Simulation summary

According to PBEsol, CdHgO$_2$ (space group P4/nmm, tetragonal) (2/2 SL) has a mean atomic volume of 13.5 Å3/atom. In the lab, CdHgO2 (C2/m) shows a volume of 15.04 Å³/atom (diffraction).
According to rigid-ion Morse (force field), cubic perovskite BaGeO3 (space group Pm-3m) has a mean atomic volume of 12.0 Å3/atom.
According to MACE-MPA-0 (machine-learned potential), TiCrN2 (space group P4/mmm) (1 + 1 superlattice) has a mean atomic volume of 8.8 Å3/atom.
According to PET-MAD-S 1.6 (machine-learned potential), NbMoAs$_2$ (space group P2$_1$/m, monoclinic) has a mean atomic volume of 17.2 Å3/atom.
According to PET-MAD-S 1.6 (machine-learned potential), Cd3ZnS2Se2 (space group Pm) has a mean atomic volume of 25.5 Å3/atom.
At the r2SCAN level, CsTaSe$_3$ (space group P6$_3$mc, hexagonal) shows a mean atomic volume of 31.7 Å3/atom.
At the MACE-MPA-0 (machine-learned potential) level, wurtzite indium monophosphide (space group P6$_3$mc, hexagonal) shows a mean atomic volume of 26.7 Å3/atom. Experiment gives InP (F-43m) a volume of 25.03 Å³/atom (diffraction).
According to SevenNet-0 (machine-learned potential), CeCuSn (space group P63/mmc) has a mean atomic volume of 23.3 Å3/atom. In experiments on CeCuSn (P63/mmc), the volume is 23.84 Å³/atom (diffraction).
According to SevenNet-l3i5 (machine-learned potential), MnFe$_6$Co (space group Amm2, orthorhombic) has a mean atomic volume of 11.4 Å3/atom.
At the PET-OMat-S (machine-learned potential) level, Ta$_2$WCo (space group Fm$\bar{3}$m, cubic) shows a mean atomic volume of 15.8 Å3/atom.
According to PBEsol, Hg$_2$PbGeO$_6$ (space group R32, rhombohedral) (2/2 SL) has a mean atomic volume of 12.4 Å3/atom.
According to PBE, SrPd$_2$Ge$_2$ (space group I4/mmm, tetragonal) has a mean atomic volume of 20.5 Å3/atom.